Simulation summary

## TiPdSi2 in Pmc21, -1% biaxial strain in the (100) plane
DFT (PBEsol) results
distance from Pd to its farthest first-shell neighbor: 2.710 Å
strain perpendicular to the (100) plane: 1.257 %

## InGaP2 in P3m1
DFT (PBEsol) results
remark: doubtful: it includes the strain energy of another functional's geometry
enthalpy of formation: -0.26 eV/atom

## C in Fd-3m
PET-OMat-S+D3(BJ) (machine-learned potential) results
mean atomic volume: 5.6 Å^3/atom
observed: volume = 5.67 Å³/atom (293 K, diffraction)

## eta2-AlCu in C2/m
DFT-LDA results
mean atomic volume: 13.2 Å^3/atom
observed: volume = 14.03 Å³/atom (diffraction)

## Sn in Pm-3m
PBE+D3(BJ) results
remark: doubtful
average DOS within approximately ±0.2 eV of the Fermi level: 0.576 states/eV per atom

## KNaNiF4 in Fmm2
PET-OMat-S+D3(BJ) (machine-learned potential) results
mean atomic volume: 14.1 Å^3/atom

## LaMnZn2 in P4/mmm, -1% uniaxial strain along [100]
DFT-LDA results
average DOS within approximately ±0.2 eV of the Fermi level: 0.757 states/eV per atom
spin polarization ratio near the Fermi energy: -14.46 %
maximum local spin moment: 3.592 μ_B

## CuAu-ordered In0.5Ga0.5Sb in P-4m2, +1.8% shear strain between [110] and [001]
DFT (PBE) results
remark: without LO-TO splitting
highest-frequency Γ mode without LO–TO splitting: 197 cm^-1